Simulation summary

## ZnAlSbSe [R3m]
Hartree-Fock results
V/N: 27.8 Å³ per atom

## MgZnSe2 [P3m1]
r2SCAN results
formation energy per atom: -1.14 eV per atom

## CdHg3Zn3Se7 [R3m]
Stillinger-Weber (force field) results
V/N: 25.6 Å³ per atom

## L10 TiRh, (001) biaxial strain, ε = +2%
r2SCAN results
V/N: 14.9 Å³ per atom
experiment: unstrained TiRh (P4/mmm): volume 14.60 Å³/atom (diffraction)

## Ti4PdCu [P4/mmm], on the lattice of Zr4PdCu
r2SCAN results
electronic density of states near the Fermi level (within about 0.2 eV): 0.838 states/eV per atom
modulus of rigidity (Hill average): 29.73 GPa
modulus of elasticity (Hill average): 71.42 GPa
C11: 86.24 GPa
C12: 8.90 GPa
C13: 29.36 GPa

## hexagonal ZrCo6P4 [#187], (10-10) biaxial strain, ε = +1.2%
PBEsol results
electronic density of states near the Fermi level (within about 0.4 eV): 0.684 states/eV per atom
elastic strain energy: 4.248 meV per atom
average of the two in-plane principal stresses (tension taken as positive): 5.089 GPa

## AlN [Fm-3m], -1.5% uniaxial strain along [001]
MN12-L results
effective mass of electrons: 0.35 m_e

## orthorhombic Ga3AlP2As2 [#42], (100) biaxial strain, ε = +1%
PET-MAD-S 1.6+D3(BJ) (machine-learned potential) results
elastic strain energy: 2.193 meV per atom
average of the two in-plane principal stresses (tension taken as positive): 1.601 GPa

## triclinic AgAu3Hg4S4 [#2], (100) biaxial strain, ε = +1.5%
r2SCAN results
V/N: 25.2 Å³ per atom

## Cu2TiSe2Te [Imm2], +1.5% biaxial strain in the (001) plane
r2SCAN results
remark: doubtful: two programs disagree under PBEsol
effective mass of electrons: 1.89 m_e

## EuPtAl2 [R3m]
MACE-MPA-0 (machine-learned potential) results
remark: without LO-TO splitting
highest phonon wavenumber at q = 0 (without LO–TO splitting): 337 cm-1

## hexagonal TaW3Se8 [#187], uniaxial [11-20] strain of -1%
r2SCAN+D3(BJ) results
unit cell dimension c: 26.05 angstrom
crystal density: 9.081 g/cc
mean distance to the closest neighbouring atom: 2.540 angstrom
distance from tungsten to the closest atom in its first coordination shell: 2.532 angstrom
maximum first-shell bond length around tungsten: 2.541 angstrom
mean transverse normal strain: 0.195 %

## K2Na3Br5 [C2/m]
WC results
remark: doubtful
hole conductivity effective mass (directional harmonic mean): 1.278 m_e

## C15 TaCo2 [#227]
r2SCAN results
electronic density of states near the Fermi level (within about 0.2 eV): 0.778 states/eV per atom
electron spin polarization in an energy window around EF: 24.42 %
modulus of rigidity (Hill average): 104.0 GPa
modulus of elasticity (Hill average): 271.3 GPa
C11: 334.8 GPa
C12: 178.8 GPa

## cubic MnPtRuSn [#216], at 4 GPa
PBEsol results
V/N: 15.1 Å³ per atom

## MnPt9Au2 [P4/mmm]
revTPSS results
formation energy per atom: -0.10 eV per atom